| Formula | Symmetry | System | Functional | Remark | Result | observed |
|---|---|---|---|---|---|---|
| CoPt4Ni | P4/mmm | - | DFT (PBEsol) | - | formation energy per atom -0.1 eV atom⁻¹ | - |
| Ni3Sb(100) surface | I4/mmm | 7.3-Å-thick slab | r2SCAN meta-GGA | - | surface energy γ 1.9 J m⁻² | - |
| Sc2Cu2Bi | P4/mbm | - | MACE-MPA-0 (machine-learned potential) | without LO-TO splitting | top zone-centre optical mode 215 cm-1 | - |
| Ti2Nb2CN3(110) surface | P4/mmm | 10.8-Å-thick slab | r2SCAN meta-GGA | - | average nearest-neighbor distance 2.109 Å; extent of the slab's atomic coordinates along the surface normal 8.919 Å; smallest interatomic separation 2.021 Å | - |
| Cd2Hg2ZnS5 | I-4m2 | As substituting for S (As_S) (next to 2 Hg and 2 Zn), 20% As substitution | HSE06 hybrid DFT | doubtful | net spin magnetisation per cell 0.333 μ_B; largest atomic spin magnetic moment 0.154 μ_B | - |
| Ta3MoW4B4 | Amm2 | - | DFT (PBEsol) | - | atomic volume 13 Å³/atom | - |
| Rh6Zn5B(001) surface | Immm | 6.1-Å-thick slab | r²SCAN+SOC | - | surface energy γ 1.7 J m⁻² | - |
| wurtzite AlAs | - | - | DFT (PBEsol) | - | formation energy per atom -0.4 eV atom⁻¹ | AlAs (F-43m): formation enthalpy = -120 kJ/mol (298 K, thermochemical tables) |
| LaAg2Zn | - | (11-20)-cut slab, roughly 11 angstroms thick, using the ordered phase's crystallographic axes, outermost silver atoms replaced by lithium | r2SCAN meta-GGA | - | electron work function 3.1 eV | - |
| Rb2Co2NiS4 | Fmmm | (110) surface, 9.8 Å film | r²SCAN+rVV10 | - | valence band maximum below the vacuum level 3.7 eV | - |
| LuSBr | Pmmn | Se substituting for S (Se_S), substituted fraction x = 1/8 | rVV10 | - | substitutional energy 0.8 eV | - |
| Ni2B | I4/mcm | - | PET-OMat-S (machine-learned potential) | - | atomic volume 9 Å³/atom | volume = 8.82 Å³/atom (diffraction) |
| SrAg3Ga2 | C2/m | - | PET-OMat-S (machine-learned potential) | - | formation energy per atom -0.2 eV atom⁻¹ | - |
| Si4C | I41/amd | (110) surface, 9.9 Å film | r²SCAN+D3(BJ)-ATM | - | surface energy γ 1.4 J m⁻² | - |
| LaNi2Si2(100) surface | P4/nmm | 8.1-Å-thick slab | DFT (PBEsol) | - | electron work function 3.9 eV | - |
| Zr3Ti3CoSeS | P-6 | - | vdW-DF3-opt1 | - | atomic volume 16 Å³/atom | - |
| Mg2Au9Zn | P4/mmm | - | r2SCAN meta-GGA | - | length of lattice vector a 4.079 Å; lattice constant c 12.32 Å | - |
| ordered Sb2Se1.5Te1.5 | - | two-dimensional (2D) nanosheet | r2SCAN meta-GGA | - | length of lattice vector a 4.165 Å; b lattice parameter 7.212 Å; thickness excluding van der Waals radii 7.151 Å | - |
| Ti4W | P21/m | (010) surface, 6.9 Å film | HSE06 hybrid DFT | - | theoretical VBM–CBM gap 0.0 eV | - |
| SrRhF6 | R-3m | - | HSE06 hybrid DFT | - | largest atomic spin magnetic moment 0.779 μ_B | - |
| TaSnPtS6 | Cm | two-dimensional (2D) nanosheet, 2-layer-thick film | HSE06 hybrid DFT | - | DOS within ~0.2 eV of EF 0.293 states/eV per atom | - |
| Pd6BC | P312 | - | DFT (PBEsol) | - | bulk modulus B0 208 GPa | - |
| Hf2TaAlC3 | R3m | neutral Hf monovacancy (V_Hf) (site 2 of 2), calculated in a cell of 28 atoms | DFT (PBEsol) | - | DOS within ~0.4 eV of EF 0.427 states/eV per atom | - |
| Pd2CuSn | P4/mmm | - | AM05 | - | DOS within ~0.4 eV of EF 0.413 states/eV per atom | - |